Simulation summary

Calculations on pyrochlore Lu<sub>2</sub>Mn<sub>2</sub>O<sub>7</sub> with r2SCAN+U yield a volume of 11 Å³/atom.

Calculations on Ba<sub>2</sub>Pd<sub>2</sub>Zn (#71) with r2SCAN yield a volume of 27 Å³/atom.

With r2SCAN, we obtain for Gd<sub>13</sub>Bi<sub>3</sub>O<sub>24</sub> (#6) a volume of 14 Å³/atom.

Calculations on Ca4Hf3TiO12 (R-3) with r2SCAN yield a volume of 13 Å³/atom.

In experiments on Y2TeO6 (P212121), the volume is 13.08 Å³/atom (293 K, diffraction). Calculations on Y<sub>2</sub>TeO<sub>6</sub> (#136) with HSE06 yield a volume of 14 Å³/atom.

With r2SCAN+rVV10, we obtain for CdRh<sub>2</sub>S<sub>4</sub> (#227) a volume of 19 Å³/atom.

With r2SCAN+rVV10, we obtain for Cs<sub>4</sub>(NH<sub>2</sub>)<sub>2</sub>S (#127) a volume of 27 Å³/atom.

With r2SCAN, we obtain for Li<sub>2</sub>Ag<sub>6</sub>Ru<sub>3</sub>IrO<sub>12</sub> (#149) a volume of 12 Å³/atom.

Calculations on CuPt-ordered InAs<sub>0.5</sub>P<sub>0.5</sub> (#160) with r2SCAN yield a volume of 27 Å³/atom.

With r2SCAN, we obtain for Mo6Ni3GaN2 (P21) a volume of 12 Å³/atom.

With r2SCAN, we obtain for NaTi<sub>3</sub>Ru<sub>2</sub>IrAlBi (#119) a volume of 18 Å³/atom.

With r2SCAN+rVV10, we obtain for Cs<sub>2</sub>TcO<sub>3</sub>F<sub>3</sub> (#186) a volume of 19 Å³/atom.